Q: What does PET-OMat-S (machine-learned potential) give for Ir4Au5 (space group I4/mmm)?
A: The enthalpy of formation is 0.31 eV/atom.

Q: What does PBEsol give for TaTiNb4Ge4 (space group P4/m) (+1.5% biaxial strain in the (110) plane)?
A: The DOS within ~0.2 eV of EF is 0.563 states/eV per atom, the strain-induced change in total energy is 7.417 meV per atom and the average in-plane stress (tensile positive) is 4.915 GPa.

Q: What does PBEsol give for Ir3Ag4Cu (space group P2/m)?
A: The calculated band-gap energy is 0.00 eV.

Q: What does EAM (force field) give for Fe5PtPdNi (space group Amm2)?
A: The atomic volume is 12.2 Å3/atom.

Q: What does rVV10 give for C5FeSe5 (space group C2/c) (biaxial ε∥ = -1%, (100) plane)?
A: The atomic volume is 24.2 Å3/atom.

Task: estimate the PBEsol+SOC result for EuAu3Ga (space group I4mm).
Answer: calculated band-gap energy 0.00 eV

Q: What does rSCAN give for Ir2Ni4In2C (space group P4/mmm) (remark: doubtful: it includes the strain energy of another functional's geometry)?
A: The enthalpy of formation is -0.11 eV/atom.

Task: estimate the PBEsol result for PtNi4 (space group I4/m) (biaxial ε∥ = +2.4%, (001) plane).
Answer: length of lattice vector a 5.779 Å, c-axis length 3.465 Å, mass per unit volume 12.34 g/cm³, average nearest-neighbour interatomic distance 2.496 Å, minimum first-shell coordination distance d_min of Ni 2.483 Å and longest Ni–neighbour distance in the first coordination sphere 2.637 Å

Task: estimate the SOGGA result for Ba4CuAgSc2O8 (space group I4/mmm) (remark: doubtful: it includes the strain energy of another functional's geometry).
Answer: enthalpy of formation -1.94 eV/atom

Q: What does MACE-MPA-0 (machine-learned potential) give for MnAl2GeO6 (space group R3) (constrained to the MnAl2SnO6 lattice)?
A: The isotropic shear modulus μ (Hill approximation) is 72.01 GPa, the Young's modulus (Voigt–Reuss–Hill average) is 186.1 GPa, the stiffness matrix element C11 is 285.7 GPa, the stiffness matrix element C12 is 128.7 GPa, the stiffness matrix element C13 is 64.35 GPa and the stiffness matrix element C33 is 268.6 GPa.

Task: estimate the r2SCAN result for AuNiF6 (space group R-3).
Answer: atomic volume 12.4 Å3/atom

Q: What does r2SCAN give for Rb2O (space group I4_1/amd)?
A: The atomic volume is 28.2 Å3/atom.
As measured, Rb2O (Fm-3m) has a volume of 25.52 Å³/atom (diffraction).

Task: estimate the r2SCAN result for Au4Al4TeSe7 (space group Pm).
Answer: electron effective mass 0.40 m_0

Q: What does v2-sregTM give for LaZnAlGaSn (space group P4mm)?
A: The DOS within ~0.4 eV of EF is 0.473 states/eV per atom.

Q: What does PBEsol+DMFT give for Co3Ni (space group P-6m2) (+1% biaxial strain in the (0001) plane, other dimensions held)?
A: The max. long-lived d moment (PM state) is 0.809 μ_B, the largest instantaneous d-electron local moment is 1.628 μ_B and the mass enhancement factor is 2.187.

Q: What does SOGGA give for wurtzite-stannite Ag2HgSnSe4 (uniaxial strain ∥ [001]: -1%)?
A: The atomic volume is 26.9 Å3/atom.
As measured, unstrained Ag2HgSnSe4 (Pmn21) has a volume of 27.13 Å³/atom (diffraction).